DFT results

| Formula | Space group | System | Functional | Remark | Result | experiment |
|---|---|---|---|---|---|---|
| TiNbS4 | Pmn2_1 | - | PW91 | - | D(E) averaged from about 0.4 eV below to about 0.4 eV above EF 0.460 states/eV per atom | - |
| SnGeS4 | I-4 | +0.8% uniaxial strain along [100] | DFT-PBE | - | calculated band-gap energy 2.07 eV | - |
| InScO3 | R32 | biaxially strained by +2% in the (0001) plane, cell otherwise fixed | DFT-r2SCAN | - | mean nearest-neighbour (NN) spacing 2.136 Å; d_min(O–first shell) 2.113 Å; largest O–ligand distance in the first coordination shell 2.299 Å | - |
| Ni3Co3Fe2 | Pmmm | +2.4% [100] uniaxial strain | DFT-PBE | - | lattice parameter along the a axis 3.612 Å; length of lattice vector b 3.545 Å; lattice parameter c 6.954 Å; density 8.664 g/cc; mean nearest-neighbour (NN) spacing 2.478 Å; d_min(Fe–first shell) 2.475 Å | - |
| ferroelectric LiTaO3 | R3c | +2.4% biaxial strain in the (0001) plane | DFT-PBE | - | frequency of the lowest Γ-point optical mode (negative values denote imaginary frequencies) 126.5 cm^-1 | - |
| Ti2Sc2O7 | Fd-3m | - | PBE0 | - | calculated band-gap energy 4.66 eV | - |
| FeSe | Cmme | P = 2 GPa | rev-vdW-DF2 | - | mean atomic volume 17.4 Å³ per atom | FeSe (P4/nmm) at ambient pressure: volume 19.68 Å³/atom (293 K, diffraction) |
| TiSn2S3Se3 | P3m1 | - | MACE-MPA-0+D3(BJ) (machine-learned potential) | - | frequency of the lowest Γ-point optical mode (negative values denote imaginary frequencies) 22.14 cm^-1 | - |
| Zr3HfN4 | Pm-3m | - | DFT-PBEsol | - | frequency of the lowest Γ-point optical mode (negative values denote imaginary frequencies) 166.6 cm^-1 | - |
| Nb2Ti3N5 | R-3m | P = 12 GPa | DFT (LDA) | - | lattice parameter along the a axis 2.957 Å; lattice parameter c 36.79 Å; density 7.143 g/cc; mean nearest-neighbour (NN) spacing 2.084 Å; d_min(N–first shell) 2.061 Å; largest N–ligand distance in the first coordination shell 2.156 Å | - |
| Ga2InP3 | P3m1 | - | PET-OMat-S (machine-learned potential) | - | mean atomic volume 22.7 Å³ per atom | - |
| Ga6CrLaSc | F-43m | - | DFT-PBE | - | density 6.288 g/cc; mean nearest-neighbour (NN) spacing 2.635 Å; lattice parameter along the a axis 8.841 Å; ⟨dNN⟩ (Sc site, 12-fold coordination) 3.138 Å | - |
| ZrCe2O6 | P-3m1 | - | DFT (LDA) | - | hole effective mass mh* harmonically averaged over directions 2.112 m_e | - |
| rock salt MgSe | Fm-3m | - | HSE06+D3(BJ) | - | calculated minimum vertical band gap 3.383 eV | MgSe (zincblende, F-43m): band gap 4.0 eV |
| PbSiCSn | P3m1 | - | MS2 | - | D(E) averaged from about 0.4 eV below to about 0.4 eV above EF 0.336 states/eV per atom | - |
| Ge5Si | Imm2 | +1.5% biaxial strain in the (001) plane, other dimensions held | DFT-r2SCAN | - | mean nearest-neighbour (NN) spacing 2.443 Å; d_min(Si–first shell) 2.424 Å; largest Si–ligand distance in the first coordination shell 2.439 Å | - |
| ZnMgCl4 | P2/m | in the CdZnCl4 lattice | PBE+D3(BJ) | - | mean nearest-neighbour (NN) spacing 2.514 Å; ⟨dNN⟩ (Mg site, 6-fold coordination) 2.535 Å | - |
| Ti2ZrHfSi4 | Pmmm | - | optB86b-vdW | - | D(E) averaged from about 0.2 eV below to about 0.2 eV above EF 0.531 states/eV per atom | - |
| V2Sc2GeSi | P4mm | ε = +2% along [100], all other strain components zero | DFT-PBE | - | D(E) averaged from about 0.2 eV below to about 0.2 eV above EF 0.912 states/eV per atom; spin polarization P close to the Fermi level 8.12 %; maximum atom-resolved spin moment 0.162 μB; ΔE vs. the undeformed cell 2.926 meV/atom; uniaxial normal stress (compression negative) 2.640 GPa | - |
| NbScO4 | Cmmm | -0.75% [100] uniaxial strain | MACE-MPA-0 (machine-learned potential) | - | mean atomic volume 12.2 Å³ per atom | - |
| AlGaPAs | P3m1 | under biaxial strain of +0.5% in the (0001) plane | GLLB-SC | doubtful | electron effective mass m* 0.17 m_e | - |
| Ni2HfSi2 | I4/mmm | under biaxial strain of +3% in the (100) plane | DFT-PBEsol | - | mean atomic volume 13.6 Å³ per atom | - |
| GeSi3C3Sn | P3m1 | at 6 GPa | DFT-r2SCAN | - | lattice parameter along the a axis 3.331 Å; lattice parameter c 11.28 Å; density 4.776 g/cc; mean nearest-neighbour (NN) spacing 1.968 Å; d_min(C–first shell) 1.837 Å; largest C–ligand distance in the first coordination shell 2.200 Å | - |
| YIn2AlN4 | P2/m | - | DFT (LDA) | doubtful | relative permittivity εr (electronic contribution, averaged over directions) 8.974; long-wavelength index of refraction (isotropic average) 2.996 | - |
| KLiS2 | P63/mmc | - | SevenNet-0 (machine-learned potential) | - | frequency of the lowest Γ-point optical mode (negative values denote imaginary frequencies) -45.72 cm^-1 | - |
| PbHgMo4 | C2/m | P = 12 GPa | DFT-PBE | - | DOS at EF 0.675 states/eV per atom | - |
| NbO2 | C2/m | under biaxial strain of +1.5% in the (001) plane | WC | - | ΔE vs. the undeformed cell 7.753 meV/atom; mean in-plane stress σ∥ (positive = tensile) 6.089 GPa | - |
| Al3GaN4 | Pm | biaxially strained by +2.25% in the (001) plane, cell otherwise fixed | DFT-PBEsol | - | ΔE vs. the undeformed cell 15.14 meV/atom; mean in-plane stress σ∥ (positive = tensile) 9.798 GPa | - |
| GeSi3C4 | Cm | - | DFT-PBEsol | - | calculated minimum vertical band gap 2.683 eV | - |
| Cu3Au-type Pt3Ti | - | - | EAM (force field) | - | longitudinal sound speed in the polycrystalline material 4.085 km/s; transverse acoustic velocity vT in polycrystalline form 1.674 km/s; Debye temperature derived from elastic moduli 226.3 K | - |
| Ni9DyGe4 | I4/mcm | - | DFT-PBE | - | formation energy from the elements -0.39 eV atom⁻¹ | - |
| 3R-MoS2 | R3m | - | DFT (LDA) | - | calculated minimum vertical band gap 1.824 eV | - |